DFT results

[PBEsol] Ni7Al3 [No. 12], neutral aluminum on the nickel site (site 2 of 4), 30 atoms per supercell: DOS within ~0.4 eV of EF = 0.648 states/eV per atom
[PBEsol] TaIr [No. 51], vanadium replacing iridium (site 2 of 2), dopant: V, 16.7%: DOS within ~0.4 eV of EF = 0.717 states/eV per atom
[PBEsol] BaIrPdO6 (11-20) [No. 149], slab thickness = 7.8 Å (remark: doubtful): DOS within ~0.2 eV of EF = 0.698 states/eV per atom, spin polarisation of the electronic states near the Fermi level = -14.66 %
[r2SCAN] GeSi13C2 [No. 8], neutral missing silicon atom (site 4 of 10), 32 atoms per supercell (remark: doubtful: a label or description may not fit the structure that was computed): average outward displacement of the defect's nearest neighbors = -0.527 Å, maximum host-atom displacement = 1.944 Å
[r2SCAN] PtV2S6, titanium replacing vanadium in a sheet, 1 of 6 replaced: cell parameter a = 3.107 Å, unit-cell edge length b = 17.88 Å, thickness excluding van der Waals radii = 3.562 Å, mean distance between the dopant and its 7 nearest neighbours = 2.458 Å, relative change in area per atom = 0.956 %
[WC] Ag2ClBr (010) [No. 42], slab thickness = 11.8 Å: ionization potential (IP) = 6.0 eV
[r2SCAN] Cd2SeTe [No. 8], neutral cadmium self-interstitial, 32-atom simulation cell, with respect to the elemental phases: ΔEf = 1.9 eV
[r2SCAN] Ti5Mo3Al4N4 [No. 156], cadmium replacing aluminum (site 1 of 4), dopant: Cd, 25%: cell parameter a = 2.995 Å, unit cell dimension c = 27.39 Å, mean distance between the dopant and its 12 nearest neighbours = 3.000 Å, lattice volume change on a per-atom basis = 2.495 %
[r2SCAN] Sr5Ga9 [No. 166], potassium replacing strontium (16-fold site), 1 of 10 replaced: DOS within ~0.4 eV of EF = 0.367 states/eV per atom
[PBEsol] MnHfF6 [R-3], Ta substituting for Hf, 1 in 4: maximum spin magnetic moment on a single atom = 4.367 Bohr magnetons
[r2SCAN] Cs2Fe2I5Br [Cm]: bulk modulus B = 9 GPa
[HSE06] TaCo2Ni (0001) [No. 166], slab thickness = 12.3 Å: magnetization M = 0.4 Bohr magnetons per atom
[r2SCAN+SOC] W2TiMoSi4 [No. 25]: DOS within ~0.4 eV of EF = 0.460 states/eV per atom
[r2SCAN+SOC] CaAuGa (100) [No. 12], slab thickness = 7.7 Å: DOS within ~0.2 eV of EF = 0.611 states/eV per atom
[PBEsol] InGaAl2P4 [No. 17], silicon replacing phosphorus (next to 4 Al), 1 of 16 replaced: substitution energy = 2.5 eV
[r2SCAN+D3(BJ)-ATM] ZrRu2Si2 [No. 139], neutral silicon on the zirconium site, 25 atoms per supercell: DOS within ~0.4 eV of EF = 0.423 states/eV per atom
[PBEsol] BaCaBiBr [R-3m], (10-11) surface, 4.5 Å film: EA = 2.7 eV
[HSE06+D3(BJ)] TaSiTe [No. 129], two-dimensional crystal, 1-layer: computed energy gap = 0.0 eV
[r2SCAN] PtAg2Cu4 (11-20) [No. 160], slab thickness = 6.8 Å: mean NN distance = 2.520 Å, film thickness (nucleus to nucleus) = 5.838 Å, shortest interatomic distance d_min = 2.365 Å
[PBEsol+D3(BJ)] Hg2Zn2S3Te [Pm], Sb substituting for Te (next to 3 Hg and 1 Zn), 1 in 4 (remark: doubtful: it includes the strain energy of another functional's geometry): substitution energy = 0.7 eV
[r2SCAN] NiSbAs (010) [No. 31], slab thickness = 9.8 Å (remark: doubtful): work function φ = 4.6 eV
[r2SCAN] TaSi2 [No. 153], manganese replacing tantalum, 1 of 9 replaced: cell parameter a = 4.730 Å, unit cell dimension c = 6.533 Å, mean distance between the dopant and its 10 nearest neighbours = 2.622 Å, lattice volume change on a per-atom basis = -2.141 %
[evGW0@PBEsol] Cu2HgSiS4 [Pmn21]: computed widest band gap in the vicinity of the Fermi level = 1.111 eV, computed energy of the lowest unoccupied state relative to the highest occupied state = 1.111 eV
[HSE06] InGa2BAs4 [No. 160], mercury replacing indium, 1 of 4 replaced: DOS within ~0.4 eV of EF = 0.076 states/eV per atom
[HSE06] 8H-SiC: computed widest band gap in the vicinity of the Fermi level = 2.654 eV, computed energy of the lowest unoccupied state relative to the highest occupied state = 2.654 eV; vs expt.: band gap = 2.8 eV (8-layer polytype, optical)
[HSE12s] TaWN (100) [No. 129], slab thickness = 4.6 Å: computed energy gap = 0.0 eV
[HSE06] Cd6HgTe7 [No. 160], neutral missing tellurium atom (site 3 of 7), 42-atom simulation cell, with respect to the elemental phases: ΔEf = 3.0 eV
[r2SCAN] BaCaCdAsBi [No. 36]: volume per atom = 32 A^3/atom
[rev-vdW-DF2] V4InC2As [No. 187]: DOS within ~0.2 eV of EF = 0.647 states/eV per atom
[MACE-MPA-0 (machine-learned potential)] BaSrAgSbO6 [I-4]: volume per atom = 15 A^3/atom
[r2SCAN] ZnSnBi2 (110) [No. 122], slab thickness = 4.6 Å: mean NN distance = 2.759 Å, film thickness (nucleus to nucleus) = 3.140 Å, shortest interatomic distance d_min = 2.689 Å
[PBEsol] LaTl5S4 (100) [No. 12], slab thickness = 16.6 Å: ionization potential (IP) = 4.8 eV